Calculated properties

HISS predicts that Ta₂Se₃ (P2₁/m, monoclinic) has a volume of 19.9 Å^3/atom. PBEsol gives Ta5VRhNi (Pmm2) a volume of 15.8 Å^3/atom. PET-MAD-S 1.6 (machine-learned potential) predicts that Ba₂AgAuIn (Imm2, orthorhombic) has a volume of 31.1 Å^3/atom. LDA gives BaY₂S₂ (I4/mmm, tetragonal) a volume of 26.9 Å^3/atom. HSE06 gives LuNi₄Ga₂Al (R-3m, rhombohedral) a volume of 13.9 Å^3/atom. PBEsol predicts that MnPt₂Ni₃ (Pmmm, orthorhombic) (under an applied pressure of 4 GPa) has a volume of 12.1 Å^3/atom. SevenNet-l3i5 (machine-learned potential) predicts that zircon-type LaVO₄ has a volume of 15.6 Å^3/atom. Experiment gives LaVO4 (P21/c) a volume of 13.91 Å³/atom (diffraction). LAK predicts that Mo₂RhPt (Cmmm, orthorhombic) has a volume of 15.4 Å^3/atom.